Simulation summary

* In2GaAlP4 (R3m), at the lattice parameters of In2GaAlAs4: GGA-PBEsol conduction-band effective mass 0.05 mₑ
* Ca2SSe (P-6m2): GGA-PBE volume 30 Å³ per atom
* zinc-blende WC: GGA-PBE volume 13 Å³ per atom; vs experiment: WC (P-6m2): volume = 10.38 Å³/atom (diffraction)
* InScN2 (P3m1), ε_biax = +1% in the (0001) plane: GGA-PBEsol volume 15 Å³ per atom
* W2MoReS8 (Pmm2): optB86b-vdW (remark: doubtful: it includes the strain energy of another functional's geometry) formation energy -0.9 eV per atom
* HfSiS (P4/nmm): PET-OMat-S (machine-learned potential) C44 89.05 GPa, Hill-averaged Poisson ratio 0.213, longitudinal sound velocity v_l (polycrystalline) 5.693 km s⁻¹, v_t (polycrystal) 3.438 km s⁻¹, θ_D from elastic constants 442.5 K
* Mn2Fe2N (Cmmm), uniaxially strained by -0.75% along [001]: PET-OMat-S (machine-learned potential) volume 10 Å³ per atom
* Ga3As2Sb (I-4m2), at the lattice parameters of Al3As2Sb: r²SCAN C33 100.1 GPa, C44 48.81 GPa, Hill-averaged Poisson ratio 0.229, longitudinal sound velocity v_l (polycrystalline) 4.664 km s⁻¹, v_t (polycrystal) 2.765 km s⁻¹, θ_D from elastic constants 312.0 K
* Ta3VC4 (C2/m), at the lattice parameters of Ta3NbC4: LAK magnetic moment per atom 0.1 μ_B/atom
* GaAl2PAs2 (P3m1): GGA-PBEsol lattice constant a 3.964 Å, lattice parameter c 9.698 Å, volumetric mass density 3.832 g cm⁻³, mean NN distance 2.411 Å, distance from gallium to the closest atom in its first coordination shell 2.438 Å, d_max from Ga to its first coordination shell 2.448 Å
* hexagonal InGaO3 (P63/mmc): PW91 computed E_g 1.6 eV; vs experiment: InGaO3 (β-Ga2O3 type, C2/m): band gap = 3.3 eV (approximate)
* RbCoTa2O7 (Pmma): PBE+U formation energy -2.7 eV per atom
* Zn3PBi (Pmm2), (001) in-plane biaxial strain of +2.4%, no out-of-plane cell relaxation: GGA-PBE (remark: doubtful) strain energy 7.686 meV atom⁻¹
* In4Ga2PAs5 (P3m1), at p = 4.5 GPa: GGA-PBEsol ΔV/V_0 -6.327 %
* TiSi2 (Immm): GGA-PBE formation energy -0.4 eV per atom; vs experiment: TiSi2 (Fddd): formation enthalpy = -0.591 eV/atom (solute-solvent drop calorimetry)
* Pb3Zr2TiO9 (Pm), +2% biaxial strain in the (001) plane: HSEsol computed E_g^dir 4.019 eV